Simulation summary

When B2 CoFe (Pm-3m) is calculated with MACE-MPA-0 (machine-learned potential), the atomic volume is 11.7 Å3/atom. As measured, it has a volume of 11.66 Å³/atom (diffraction). We ran r2SCAN+D3(BJ)-ATM on Zr2SSe2Te (Cm) (-1% axial strain in the [010] direction) and found that its atomic volume is 26.7 Å3/atom.